formula, space group, system, theory, result, experimental value
W2IrCo, I4/mmm, on the lattice of W2IrRh, SCAN, net magnetic moment μ 0.09 μB/atom, -
ScZn2SbSO5, "P1, no. 1", -, PBEsol, static εr 19.3, -
Ga3P2As, "P3m1, no. 156", (0001) plane strained biaxially by -0.75%, GW (G0W0@PBE), calculated minimum direct band gap 1.872 eV, -
Fr4BiAsSb4, "Fmm2, no. 42", -, HSE06, heat of formation -0.37 eV/atom, -
HfTaN2, P-3m1, -, PET-OMAD-S (machine-learned potential), mean atomic volume 11.2 A^3/atom, -
HfNb2Si2C5, "P3m1, no. 156", -, SevenNet-0 (machine-learned potential), B0 205 GPa, -
MgLa2TiO6, R-3, -, r2SCAN+D3(BJ), static εr 40.6, "MgLa2TiO6 (P21/c): static permittivity 27 (polycrystal, microwave parallel-plate resonator)"
SrLa2Se2F4, "I4/mmm, no. 139", -, r²SCAN, me* 0.55 m₀, -